First-principles data

PdKF3 (space group Pm-3m, no. 221); r2SCAN; longitudinal speed of sound in a polycrystal 4.949 km/s; transverse speed of sound in a polycrystal 2.155 km/s; elastic Debye temperature 292.4 K
SnHfPb2O6 (space group Amm2, no. 38); PBEsol; density 9.673 g/cm³; mean distance to the nearest neighbour 2.134 Å; lattice constant a 4.110 Å; lattice constant b 8.178 Å; lattice constant c 8.249 Å; mean distance from the Hf site to its 6 nearest neighbours 2.063 Å
Sr2CoMnO5 (space group P4/mmm), +1.2% uniaxial strain along [001]; PBE; net moment 0.6 μB per atom
VNbTaN3 (space group P-6, no. 174), -1.5% (0001) biaxial strain; PBE; energy relative to the unstrained cell 10.23 meV/atom; mean in-plane stress, positive in tension -9.829 GPa
ellisite (Tl3AsS3) (space group R3m, no. 160); PBE; energy of formation -0.3 eV per atom
Ru2PtNi (space group P4mm), +2.4% biaxial strain in the (001) plane; PBEsol; density of states within about 0.2 eV of the Fermi level 1.293 states/eV per atom; mean Fermi velocity 3.536 10⁵ m/s; energy relative to the unstrained cell 18.01 meV/atom; mean in-plane stress, positive in tension 8.966 GPa
Na2Zn2O3 (space group P43212), -1% biaxial strain in the (100) plane; HSE06@PBE; calculated smallest direct gap 3.018 eV
rhombohedral GeTe; PBE; volume 28 Å³ per atom [observed: GeTe (Fm-3m): volume 26.81 Å³/atom (diffraction)]